Computed values

formula	space group	system	experiment	functional	remark	result
rhombohedral MgGeSi2O6	R3, No. 146	nanosheet, 1L nanosheet	-	DFT-LDA	doubtful	electron affinity (EA) 1.10 eV
CuO	-	(101) surface slab, thickness ~8 Å, Se replacing the outermost O atoms	-	GGA-PBEsol	doubtful: the cells may be in different spin or electronic states, so their differences needn't come from the stated change	electron work function 4.97 eV
orthorhombic ordered Sn0.25Si0.25Ge0.5	Fmm2, No. 42	-	-	GGA-PBE	-	calculated density 5.823 g cm⁻³; average nearest-neighbor distance 2.639 Å; mean separation ⟨d⟩ between tin and its 6 closest neighbors 2.926 Å; mean separation ⟨d⟩ between silicon and its 6 closest neighbors 2.812 Å
PbHgTe2	R3m	sheet, 3 layers	-	r2SCAN+D3(BJ)	-	cleaving energy 0.29 J m⁻²
(11-20)-oriented rhombohedral ordered Sn0.2Ge0.8Se0.2Te0.8 surface	R3m, No. 160	8.4 Å thin film	-	HSE	-	electron affinity (EA) 3.89 eV
(11-20)-oriented rhombohedral RuPdSi4 surface	R-3m, No. 166	8.1 Å thin film	-	revPBE	-	electron work function 4.52 eV
tetragonal ThGeSe	I4/mmm, No. 139	-	-	rev-vdW-DF2	doubtful	N(E) within ~0.4 eV of E_F 0.214 states/eV per atom
(110)-oriented cubic Li2AgPb surface	F-43m, No. 216	7.0 Å thin film	-	GGA-PBEsol	-	average nearest-neighbor distance 2.744 Å; slab thickness d between the centres of the outermost atoms 5.030 Å; minimum interatomic distance 2.661 Å
trigonal BaNa2S2	P-3m1, No. 164	neutral sodium monovacancy, 30-atom host supercell, chemical potentials taken from the elemental phases	-	GGA-PBEsol	-	formation energy E_f 2.97 eV
hexagonal Ti3Pt3GeSi2	P-62m, No. 189	-	-	GGA-PBEsol	-	cell volume per atom 14.9 Å3/atom
(100)-oriented monoclinic ordered Hf0.4Zr0.6N surface	C2/m, No. 12	18.5 Å thin film	-	GGA-PBEsol	-	electron work function 4.02 eV
LiRhAl2	Fm-3m	Ge substituting for Al, 1 in 16	-	BLYP	-	N(E) within ~0.4 eV of E_F 0.360 states/eV per atom
rhombohedral KPt2Se3	R-3m, No. 166	neutral potassium monovacancy, 24-atom host supercell, chemical potentials taken from the elemental phases	-	GGA-PBE	doubtful	formation energy E_f 2.65 eV
rhombohedral La2ScAlO6	R-3, No. 148	-	-	LAK	-	ΔE_f -3.77 eV/atom
trigonal B3As2Sb	P3m1, No. 156	tin-for-arsenic substitution (site 1 of 2), 1 of 8 replaced	-	GGA-PBE	-	calculated width of the largest electronic gap close to E_F 0.672 eV; calculated occupied-unoccupied gap 0.000 eV
(010)-oriented orthorhombic GaAl2P3 surface	Imm2, No. 44	11.6 Å thin film	-	HSE06@PBE	-	calculated minimum direct band gap 2.518 eV
trigonal Ga2AlN2As	P3m1, No. 156	-	-	PET-OMat-S (machine-learned potential)	-	bulk modulus B_0 109 GPa
Ni2SiO4 spinel	-	-	Ni2SiO4 (Pnma): ordered moment = 2.08 μB (for Ni, 2 K, neutron powder diffraction)	r²SCAN	-	highest spin magnetic moment among all atomic sites 1.660 μB
ZrTiSe4	P2/m	neutral Ti interstitial, 24-atom cell	-	PBE+D3(BJ)	-	N(E) within ~0.4 eV of E_F 0.449 states/eV per atom
(11-20)-oriented rhombohedral NaSbTe2 surface	R-3m, No. 166	4.4 Å thin film	-	GGA-PBEsol	-	E_surf 0.24 J m⁻²
tetragonal VHfZrNbO8	I-4, No. 82	-	-	PBE0+D3(BJ)-ATM	-	calculated bandgap 3.33 eV
monoclinic NaGeTaO5	C2/c, No. 15	-	volume = 12.84 Å³/atom (diffraction)	MACE-MPA-0 (machine-learned potential)	-	cell volume per atom 13.5 Å3/atom
tetragonal Li3PSe4	I-42m, No. 121	-	-	DFT-LDA	-	hole effective mass (harmonic mean over directions) 0.868 m0; polycrystalline shear modulus in the Voigt-Reuss-Hill approximation 9.07 GPa; Young's modulus (Voigt–Reuss–Hill average) 24.88 GPa; single-crystal elastic constant C11 44.16 GPa; single-crystal elastic constant C12 26.69 GPa; single-crystal elastic constant C13 29.98 GPa
12R-PbI2	-	nanosheet, 1L nanosheet	-	PBE+D3(BJ)	-	electron affinity (EA) 3.70 eV